According to r²SCAN, a neutral missing S atom (v_S) (site 2 of 2) in a sheet of ZrS2Br2 (periodic cell with 30 atoms) (remark: doubtful) has an ionization potential of 6.41 eV.
According to r²SCAN, the (010) surface of NiNb2As in P21/m, no. 11 (t_film = 3.6 Å) has a ⟨dNN⟩ of 2.467 Å, a slab thickness between the outermost nuclei of 2.564 Å and a shortest nearest-neighbor distance of 2.413 Å.
At the MACE-MPA-0 (machine-learned potential) level, a neutral missing Zn atom (v_Zn) (site 2 of 3) in Zn6MgO7 in Imm2, no. 44 (28-atom cell, μi = μi(pure element)) shows a ΔEf of 4.79 eV.
At the GGA-PBEsol level, Ni substituting for Cu (site 1 of 2) in Ti8MnCu3 in P4/mmm (1 in 12) shows a ΔE_sub of -0.47 eV.
At the GGA-PBEsol level, the (100) surface of Sc5PSe4 in I4/m (8.5 Å film) shows a γ_surf of 0.94 J m-2.
According to r2SCAN+rVV10, Li at the Co position (Li_Co) in A15 CoV3 (site fraction 1/8) has a ΔE_sub of 2.70 eV.
According to optB88-vdW, Nb at the Zr position (Nb_Zr) in Zr2Ti4C5 in C2/m, no. 12 (site fraction 1/6) has a mean density of states in a window of roughly ±0.4 eV centred on EF of 0.471 states/eV per atom.
According to r2SCAN+rVV10, a neutral missing K atom (v_K) (site 1 of 2) in HfPbK2Se4 in P2/m, no. 10 (32-atom cell, μi = μi(pure element)) has a ΔEf of 2.60 eV.
According to r²SCAN, CuAl2-type CuIn2 has a mean density of states in a window of roughly ±0.4 eV centred on EF of 0.351 states/eV per atom.
According to r²SCAN, Ta at the Sn position (Ta_Sn) in SnCo2Mn in Fm-3m, no. 225 (site fraction 1/8) has a ΔE_sub of -0.92 eV.
At the HSE level, Ga at the Ge position (Ga_Ge) in stannite CdCu2GeSe4 in I-42m, no. 121 (site fraction 1/4) (remark: doubtful) shows a computed widest gap in the density of states around EF of 0.897 eV. Experiment gives undoped CdCu2GeSe4 (α, stannite type, I-42m) a band gap of 1.2 eV.
At the GGA-PBEsol level, a neutral missing O atom (v_O) in Cu6ScO8 in Fm-3m, no. 225 (30-atom cell, μi = μi(pure element)) shows a ΔEf of 2.18 eV.
At the optB86b-vdW level, the (111) surface of WO2 in Fm-3m, no. 225 (t_film = 14.1 Å) (remark: doubtful: it includes the strain energy of another functional's geometry) shows a γ_surf of 1.30 J m-2.
At the LDA level, Pd6Se7Cl in P21/m, no. 11 (middle pair) shows a mean density of states in a window of roughly ±0.4 eV centred on EF of 0.578 states/eV per atom.
According to PET-MAD-S 1.6 (machine-learned potential), ZnLi2Si in P63/mmc, no. 194 has a volume per atom of 15.8 Å^3/atom. When ZnLi2Si (P-3m1) is measured, the volume is 16.06 Å³/atom (diffraction).
At the GGA-PBEsol level, the (10-10) surface of Ni2BaGe in P63/mmc, no. 194 (t_film = 3.6 Å) shows a work function Φ of 3.56 eV.
According to GGA-PBEsol, the (100) surface of CuPd2Ca2 in Fdd2, no. 43 (t_film = 7.2 Å) has a computed band gap of 0.00 eV.
At the PBEsol+D3(BJ) level, a neutral native S interstitial (S_i) in Bi2Ba4S in C2/m, no. 12 (28-atom cell, μi = μi(pure element)) (remark: doubtful: it includes the strain energy of another functional's geometry) shows a ΔEf of -2.26 eV.
According to r²SCAN, SrAu3Ag2 in P6/mmm has a cell parameter a of 5.662 Å and a cell parameter along the c axis of 4.607 Å.
At the SCAN+rVV10 level, CrRh2 in P63/mmc (remark: doubtful: it includes the strain energy of another functional's geometry) shows an enthalpy of formation of -0.03 eV per atom.
At the HSE level, the (001) surface of IrCa2Sr in Cmcm, no. 63 (t_film = 18.4 Å) shows a work function Φ of 2.78 eV.
At the optPBE-vdW level, Li substituting for Zn (site 2 of 2) in CaZn in P63/mmc (1 in 16) shows a ΔE_sub of 0.60 eV.
According to r²SCAN, SrLaCo in Cmcm has a cell parameter a of 4.033 Å, a cell length b of 25.13 Å, a cell parameter along the c axis of 3.991 Å, a ρ_calc of 4.688 g/cc, a ⟨dNN⟩ of 3.052 Å and a shortest nearest-neighbor distance of 2.250 Å.
At the HSE12 level, Mo substituting for W in Bi2WO6 in Aea2 (1 in 4) shows a computed widest gap in the density of states around EF of 3.838 eV and a computed energy gap between occupied and unoccupied states of 3.838 eV.